| Compound | Space group | System | Theory | Theoretical bandgap energy [eV] | lab value |
|---|---|---|---|---|---|
| magnesium zinc oxide (MgZn3O4) | P-43m | -3% uniaxial strain along [001] | mTASK | 2.80 | Mg0.25Zn0.75O (alloy, wurtzite, P63mc): band gap = 3.8 eV (film, 300 K, optical absorption) |
| Zr2SSe2Te | P3m1 | - | HSE06 | 0.00 | - |
| WMoRuCu intermetallic | Pmm2 | - | HISS+SOC | 0.00 | - |
| half-Heusler ZrPtSn | - | - | LDA | 0.98 | - |
| aluminum tin selenide (AlSnSe3) | P-31m | on the lattice of InSnSe3 | HSE12s | 0.60 | - |
| Sc4RuAg3 | P4/mmm | - | HSE06 | 0.00 | - |
| Cs4TlI4Cl | I4 | +1.6% uniaxial strain along [100] | vdW-DF3-opt2 | 3.61 | - |
| gallium oxide (Ga2O3) | R-3 | - | GW (G0W0 from HSE06) | 5.41 | Ga2O3 (beta (monoclinic), C2/m): band gap = 4.7 eV (XPS O 1s energy loss) |
| zinc-blende GaSb | F-43m | - | B3LYP | 0.97 | band gap = 0.7 eV (zincblende, 300 K) |
| Zn4SSeTe2 | Cm | - | HSE06 | 1.36 | - |
| rubidium potassium silver arsenide (RbKAgAs) | P21/m | - | DD-RSH-CAM | 1.99 | - |
| ScTa5 intermetallic | Cmmm | - | MVS | 0.00 | - |
| hexagonal GeSb4Te7 | P-3m1 | +2.4% uniaxial strain along [1-100], other dimensions held | HISS | 0.58 | GeSb4Te7 (amorphous): optical gap = 0.5 eV (film, optical transmission) |
| T′-phase La2CuO4 | - | +2% biaxial strain in the (001) plane | PBEsol | 0.00 | - |
| 1T-SnS2 | - | +2.4% uniaxial strain along [11-20], other dimensions held | LDA | 1.05 | unstrained SnS2 (hexagonal, P-3m1): band gap = 2.22 eV (300 K) |
| InGaBP3 | P3m1 | +0.5% biaxial strain in the (0001) plane | SCAN | 0.46 | - |
| LiAgSe | P63/mmc | - | N12-SX | 0.52 | - |
| thallium tin bromide (TlSnBr3) | R3c | - | PBEsol | 1.33 | - |
| vanadium fluoride (VF5) | Cc | - | r2SCAN-L | 3.40 | - |
| Cs2SrH4 | I4/mmm | - | AM05 | 2.77 | - |
| MgSiO3 ilmenite | - | +0.75% uniaxial strain along [1-100] | rev-vdW-DF2 | 6.05 | unstrained MgSiO3 (enstatite, Pbca): band gap = 8.8 eV (300 K, normal-incidence specular reflectance) |
| β-SeO2 | Pmc21 | -1.6% biaxial strain in the (001) plane | PBE0 | 6.07 | - |
| Ti4CuAl3 intermetallic | P3m1 | - | MN12-L | 0.00 | - |
| InGa3N3Sb | Pm | - | HSE06 | 0.00 | - |
| laitakarite (Bi4Se2S) | - | at 4.5 GPa | HSE06+D3(BJ) | 0.00 | - |
| zinc-blende ZnSe | F-43m | -1.5% uniaxial strain along [111] | PBEsol+U | 1.30 | unstrained ZnSe (zincblende, F-43m): band gap = 2.82 eV (direct) |
| In2GaAlAs3P | Cm | - | DD-RSH-CAM | 1.31 | - |
| AgCu2PS4 | Pmn21 | +1.6% uniaxial strain along [010] | GW (G0W0 from HSE06) | 2.47 | - |
| lanthanum yttrium vanadium oxide (LaYV2O8) | I-4m2 | - | HSE06 | 4.49 | - |
| Mg3HgTe4 | P-43m | +3% uniaxial strain along [001] | LDA | 0.97 | - |
| Sn2SiS3Se3 | P3m1 | on the lattice of Sn2GeS3Se3 | DD-r2SCANH | 1.49 | - |
| cesium lithium antimonide (Cs3Li3Sb2) | R-3m | - | r2SCAN | 1.56 | - |